Computed values

TiSrO₃ (P4mm, tetragonal), P = 20 GPa | PBEsol (remark: without LO-TO splitting) | ω_max(Γ) 650 1/cm; vs measured: TiSrO3 (cubic perovskite, Pm-3m) at ambient pressure: highest zone-centre phonon = 544 cm⁻¹ (single crystal, 300 K, infrared ellipsometry)